First-principles data

Crystal, Space group, System, Functional, Remark, Calculated band gap [eV], expt.
AsSe₃Ti₃ (112̄0), P6₃/m, slab thickness = 9.8 Å, HSE06 hybrid DFT, -, 0.00, -
Cs₂PdH₂ (cesium palladium hydride), Pnnm, "(001) surface plane, slab thickness = 8.1 Å", r2SCAN meta-GGA, -, 1.84, -
intermetallic Zr₂TiGa₂ (100), P4/mbm, slab thickness = 3.5 Å, HSE06 hybrid DFT, -, 0.00, -
As₄SSc₆Se, C2, -, DFT (PBEsol), -, 0.00, -
K₆O₂Se (112̄0), P3̄1m, slab thickness = 10.3 Å, HISS+SOC, -, 2.08, -
purple gold (AuAl₂), -, "(311)-cut slab, approximately 13 Å thick", HSE06 hybrid DFT, -, 0.00, -
intermetallic RuCo₂Ni₂ (100), C2/m, slab thickness = 7.2 Å, HSE06 hybrid DFT, -, 0.00, -
Cd₂S₄SeZn₃ (100), Imm2, slab thickness = 3.9 Å, HISS, -, 3.73, -
MgYPt₂Si₂ (magnesium yttrium platinum silicide), P3̄m1, "(112̄0) surface plane, slab thickness = 10.5 Å", HSE06 hybrid DFT, -, 0.00, -
Cd4ZnS4Te, R3m, "(11-20) surface, 8.3 Å film", DFT (PBEsol), -, 1.46, -
intermetallic CrCu₈ (001), I4/mmm, slab thickness = 5.4 Å, HSEsol, -, 0.00, -
Nb₂N₃ (niobium nitride), Pnma, -, HISS, -, 0.00, -
Mg5Rh6Bi, -, "(010) film, about 13 Å thick ({110} on the underlying cubic axes), with Cd for the outermost Mg", HSEsol, -, 0.00, -
AsKO₆Se (112̄0), P312, slab thickness = 7.3 Å, HSE12s, -, 4.58, -
intermetallic BaNiGa₂, R3̄m, -, HSE06 hybrid DFT, -, 0.00, -
intermetallic ScPdAu₄ (010), C2/m, slab thickness = 4.3 Å, HSE12s, -, 0.00, -
WMo2O6, P42/mnm, "(100) surface, 7.4 Å film", HSE03, -, 0.00, -
Cu₂GeS₂Se₂Zn (010), Pmn2₁, slab thickness = 13.2 Å, HSE06 hybrid DFT, -, 1.78, "Cu2GeS2Se2Zn (alloy, I-4): band gap 1.69 eV (film, external quantum efficiency edge)"
Sc₂CrC₂ (scandium chromium carbide), C2/m, "(001) surface plane, slab thickness = 11.0 Å", r2SCAN meta-GGA, -, 0.00, -
SrCuSF, P4/nmm, "(100) surface, 5.8 Å film", HSE06 hybrid DFT, -, 2.05, bulk SrCuSF (P4/nmm): band gap 3.1 eV
Pb₂S₂SeSr₂Te, Pm, -, WC, -, 1.61, -
C₂NTaZr₂ (112̄0), P3m1, slab thickness = 6.5 Å, HSE06 hybrid DFT, -, 0.00, -
potassium manganese trifluoride (KMnF₃), P2₁/m, "(100) surface plane, slab thickness = 8.8 Å", PBEsol+DMFT, not the ground state, 5.72, -
MgZrSe₂ (magnesium zirconium selenide), P6₃/mmc, -, HSE06 hybrid DFT, -, 0.67, -